Simulation summary

## GeSi<sub>7</sub> (space group R-3m, no. 166), +2.4% biaxial strain in the (0001) plane
HSE06 results
density of electronic states g(E) within roughly 0.2 eV on either side of the Fermi level: 0.381 states/eV per atom
ΔE vs. the undeformed cell: 12.10 meV/atom
direction-averaged in-plane stress σ<sub>ip</sub> (positive for tension): 3.411 GPa

## V<sub>3</sub>Fe (space group Pm-3n, no. 223)
r²SCAN results
remark: doubtful
density of electronic states g(E) within roughly 0.2 eV on either side of the Fermi level: 0.730 states/eV per atom

## LiNbPt<sub>2</sub> (space group P4/mmm, no. 123)
HSE06 results
density of electronic states g(E) within roughly 0.2 eV on either side of the Fermi level: 0.415 states/eV per atom
average Fermi velocity: 8.351 10⁵ m/s

## Sr<sub>2</sub>IrGa<sub>2</sub> (space group C2/m, no. 12)
r²SCAN results
density of electronic states g(E) within roughly 0.2 eV on either side of the Fermi level: 0.589 states/eV per atom

## D03 Fe<sub>3</sub>Ge
HLE17 results
density of electronic states g(E) within roughly 0.2 eV on either side of the Fermi level: 0.895 states/eV per atom
average Fermi velocity: 3.139 10⁵ m/s
near-E<sub>F</sub> spin polarization: -62.59 %
maximum local spin moment: 2.612 μB
experiment: Fe3Ge (Pm-3m): ordered moment 2.2 μB (for Fe, magnetization and Mossbauer spectroscopy)

## CuSn<sub>2</sub>Te<sub>3</sub> (space group Immm, no. 71)
r²SCAN results
density of electronic states g(E) within roughly 0.2 eV on either side of the Fermi level: 0.364 states/eV per atom

## Sr<sub>2</sub>IrCu (space group R3m, no. 160)
LDA results
density of electronic states g(E) within roughly 0.2 eV on either side of the Fermi level: 0.600 states/eV per atom
average Fermi velocity: 2.409 10⁵ m/s

## CoAgAl<sub>2</sub> (space group Fm-3m, no. 225), at 7.5 GPa
r²SCAN results
density of electronic states g(E) within roughly 0.2 eV on either side of the Fermi level: 0.535 states/eV per atom
average Fermi velocity: 5.515 10⁵ m/s

## GdAgAl<sub>4</sub>Ge<sub>2</sub> (space group R-3m, no. 166)
HSE06 results
density of electronic states g(E) within roughly 0.2 eV on either side of the Fermi level: 0.172 states/eV per atom
near-E<sub>F</sub> spin polarization: 7.59 %
maximum local spin moment: 7.130 μB

## Fe<sub>2</sub>CoNi<sub>5</sub> (space group Pmmm, no. 47)
PBEsol results
density of electronic states g(E) within roughly 0.2 eV on either side of the Fermi level: 0.666 states/eV per atom
near-E<sub>F</sub> spin polarization: -54.29 %
maximum local spin moment: 2.756 μB

## MoW<sub>2</sub>Se<sub>3</sub>Te<sub>3</sub> (space group P3m1, no. 156)
r²SCAN results
density of electronic states g(E) within roughly 0.2 eV on either side of the Fermi level: 0.337 states/eV per atom

## Nb<sub>4</sub>Mn<sub>3</sub>Fe (space group Pmmm, no. 47), +1.6% biaxial strain in the (010) plane, other dimensions held
r²SCAN results
density of electronic states g(E) within roughly 0.2 eV on either side of the Fermi level: 0.532 states/eV per atom
near-E<sub>F</sub> spin polarization: 42.39 %
maximum local spin moment: 1.769 μB

## InFeIr<sub>2</sub> (space group Fm-3m, no. 225)
r²SCAN results
density of electronic states g(E) within roughly 0.2 eV on either side of the Fermi level: 0.694 states/eV per atom
average Fermi velocity: 2.600 10⁵ m/s
near-E<sub>F</sub> spin polarization: -40.09 %
C<sub>11</sub>: 187.8 GPa
C<sub>12</sub>: 240.7 GPa
C<sub>44</sub>: 107.7 GPa

## TiOsFeAl (space group F-43m), +3.6% biaxial strain in the (001) plane, other dimensions held
OFR2 results
density of electronic states g(E) within roughly 0.2 eV on either side of the Fermi level: 0.792 states/eV per atom
average Fermi velocity: 2.341 10⁵ m/s
near-E<sub>F</sub> spin polarization: -78.40 %
maximum local spin moment: 1.154 μB
ΔE vs. the undeformed cell: 46.34 meV/atom
direction-averaged in-plane stress σ<sub>ip</sub> (positive for tension): 15.09 GPa

## Ca<sub>2</sub>TaCo<sub>4</sub>Si<sub>3</sub> (space group P-4m2, no. 115)
optB86b-vdW results
density of electronic states g(E) within roughly 0.2 eV on either side of the Fermi level: 0.713 states/eV per atom

## TaRhCoZn (space group I-4m2, no. 119)
PBEsol results
density of electronic states g(E) within roughly 0.2 eV on either side of the Fermi level: 0.368 states/eV per atom
average Fermi velocity: 5.192 10⁵ m/s